crystal & space group & case & expt. & method & remark & result \\
\hline
Zr$_2$Nb$_3$AlGeSi$_2$ & #62 & - & - & r2SCAN & - & volume 17.3 Å³ per atom \\
rock-salt magnesium selenide & #225 & - & formation enthalpy -293 kJ/mol (powder, tabulated experimental enthalpy) & LDA & - & energy of formation -1.29 eV per atom \\
Tl$_3$YO$_6$ & #206 & (111) slab & - & r2SCAN & - & surface energy 0.72 J/m² \\
BiZr2O2 & I4/mmm & - & - & r2SCAN & - & volume 16.3 Å³ per atom \\
PdAg7 & Fm-3m & - & - & r2SCAN & - & bulk modulus 113 GPa \\
TlAg$_6$Cu$_6$Al$_{11}$S$_{24}$ & #1 & - & - & r2SCANh & - & net moment 0.00 μB per atom \\
Li$_2$Sc$_2$Hf$_3$N$_6$ & #166 & - & - & r2SCAN & - & density 8.52 g/cm³; energy above competing phases 8 meV/atom; cohesive energy 6.36 eV/atom; states at Fermi level 0.15 per eV per atom \\
La$_3$CuSiS$_7$ & #173 & - & - & HSE06 & - & calculated band gap 2.68 eV \\
Na4UO5 & I4/m & - & - & r2SCAN & - & volume 13.0 Å³ per atom \\
ZnAl2GeAs4 & Cmc21 & - & - & r2SCAN & - & shear modulus 43 GPa; Young's modulus 108 GPa \\
ScMg$_3$ & #221 & (110) slab & - & r2SCAN & - & work function 3.66 eV \\
LaTa$_2$VO$_9$ & #33 & - & - & r2SCAN & - & volume 11.7 Å³ per atom \\
Nb$_2$NiSeS$_4$ & #63 & (010) slab & - & BEEF-vdW, on RPBE's structures & - & adsorption energy of H by BEEF-vdW 0.35 eV \\
Nb$_3$SeS$_3$ & #11 & (10$\bar{1}$) slab & - & r2SCAN+rVV10 & - & surface energy 0.95 J/m² \\
Cs$_2$GaTaSe$_5$ & #5 & - & - & r2SCAN+rVV10 & - & energy of formation -1.16 eV per atom \\
MgZnSiO$_4$ & #62 & - & - & r2SCAN & - & bulk modulus 139 GPa \\
barium stannate & #194 & - & BaSnO3 (Pm-3m): bulk modulus 145.87 GPa (ceramic, 298 K, 95% dense, derived from measured E and G) & r2SCAN & - & bulk modulus 117 GPa \\
Ra$_2$ZrTaO$_6$ & #225 & - & - & r2SCAN & - & shear modulus 98 GPa; Young's modulus 246 GPa \\
minium (red lead) & - & - & density 9 g/cm³, cohesive energy 3.3927 eV per atom (tetragonal, 0 K) & r2SCAN & - & density 8.64 g/cm³; energy above competing phases -25 meV/atom; cohesive energy 3.97 eV/atom \\
FeSi & Pnma & elements: metals & - & r2SCAN & - & energy of the cheapest swap of two unlike atoms 2.37 eV \\
Si$_2$C$_2$H & #156 & (10$\bar{1}$3) slab & - & r2SCAN+rVV10 & may be polar & surface energy 2.65 J/m² \\
NiRh$_2$Bi$_6$ & #58 & (102) slab, spin-unpolarized & - & r2SCAN & - & work function 4.35 eV \\
BeSiN2 & Pmc21 & - & BeSiN2 (Pna21): volume 8.36 Å³/atom (diffraction) & r2SCAN & - & volume 8.3 Å³ per atom \\
PbTi$_3$O$_7$ & #148 & (0001) slab & - & r2SCAN & - & ionization potential 6.16 eV \\